Simulation summary

PBE predicts that a neutral Ga vacancy (next to 4 As) in Ga2AlAs2Sb (space group Imm2) (30-atom cell) has an average nearest-neighbor outward relaxation at the defect site of -0.182 Å and a maximum host-atom displacement of 0.200 Å.

Experimentally, LaFeSi (P4/nmm) has a work function of 3.2 eV (powder). PBEsol predicts that the (100) surface of LaFeSi (space group P4/nmm) (6.1 Å film) has a work function Φ of 2.71 eV.